Simulation summary

Calculations on NiAs-type PtSn [P63/mmc] with HISS yield a volume of 20 Å³ per atom. Measurements on it find a volume of 19.78 Å³/atom (diffraction). With GGA-PBEsol, we obtain for Ir2RhTe3S6 [C2/m] a volume of 21 Å³ per atom. With HSE12s, we obtain for V3C [Cmcm] a volume of 10 Å³ per atom. With GGA-PBEsol, we obtain for YGe2 [P21/m] a volume of 21 Å³ per atom. With r²SCAN, we obtain for alpha-V2O5 (ε_biax = +3% in the (100) plane) a volume of 13 Å³ per atom. Experimentally, unstrained V2O5 (Pmmn) has a volume of 12.65 Å³/atom (diffraction). With HSE, we obtain for SrCu2GaSn [Imm2] a volume of 21 Å³ per atom. Calculations on GaAlN2 [P3m1] (ε_biax = -2.4% in the (10-10) plane) with SevenNet-l3i5+D3(BJ) (machine-learned potential) yield a volume of 11 Å³ per atom. With GGA-PBEsol, we obtain for BaSrScNbO6 [Cm] (ε_biax = +1% in the (001) plane) a volume of 14 Å³ per atom. Calculations on Na2HgTe2 [I4/mmm] with r²SCAN yield a volume of 37 Å³ per atom. With GGA-PBEsol, we obtain for LaYTl2S4 [P2/m] (ε_biax = +1.6% in the (001) plane) a volume of 27 Å³ per atom. With LDA, we obtain for CaTiIr2 [P4/mmm] a volume of 16 Å³ per atom. With r2SCAN+D3(BJ), we obtain for CaMgPd2O6 [Amm2] a volume of 10 Å³ per atom. With PET-MAD-S 1.6 (machine-learned potential), we obtain for zinc blende SiGe (ε_biax = -1.2% in the (110) plane) a volume of 21 Å³ per atom. Calculations on Ba2Ni2Pt [P-3m1] with r²SCAN yield a volume of 30 Å³ per atom. Calculations on Nb2NiSi2 [P4/mbm] with r2SCAN-L yield a volume of 14 Å³ per atom. With HSEsol, we obtain for Sr3La3AlGa2Si3 [C2] a volume of 28 Å³ per atom. Calculations on LaAgSeS [P3m1] with AM05 yield a volume of 26 Å³ per atom. Calculations on B3Al4P3As4 [R3m] with PET-OMAD-S (machine-learned potential) yield a volume of 18 Å³ per atom. Calculations on LaRuNAs [P4/nmm] with r²SCAN yield a volume of 17 Å³ per atom. With LDA, we obtain for CsKBi2O4 [C2] a volume of 21 Å³ per atom. Calculations on SrZnPd4 [Cmmm] with vdW-DF2 yield a volume of 21 Å³ per atom. With MN15, we obtain for Na2AcLuTe4 [P2/m] a volume of 33 Å³ per atom. Calculations on Ba3B2Ti3O12 [P-62m] with GGA-PBEsol yield a volume of 13 Å³ per atom. When Ba3B2Ti3O12 (P-62m) is measured, the volume is 13.03 Å³/atom (diffraction). With HISS, we obtain for Sc3As2S [Immm] a volume of 19 Å³ per atom. Calculations on NaPd3B [P6/mmm] with PET-OMAD-S (machine-learned potential) yield a volume of 14 Å³ per atom. Calculations on CaLaIrRuSn2 [Pmm2] with r²SCAN yield a volume of 24 Å³ per atom. With PET-OMAD-S (machine-learned potential), we obtain for HfTi3CN3 [Pm-3m] a volume of 10 Å³ per atom. Calculations on SnGe2Te6 [C2/c] with GGA-PBEsol yield a volume of 34 Å³ per atom. With vdW-DF, we obtain for SnS [Cmc21] (under 2 GPa pressure) a volume of 27 Å³ per atom. When SnS (Pnma) at ambient pressure is measured, the volume is 24.54 Å³/atom (diffraction). With MEAM (force field), we obtain for Fe7Al2 [P-3m1] (under 3 GPa pressure) a volume of 12 Å³ per atom. Calculations on CaSi2 [P4332] with GGA-PBEsol yield a volume of 21 Å³ per atom. In the lab, CaSi2 (P-3m1) shows a volume of 22.25 Å³/atom (diffraction). Calculations on Ta3Ir5 [Amm2] with HSE yield a volume of 15 Å³ per atom.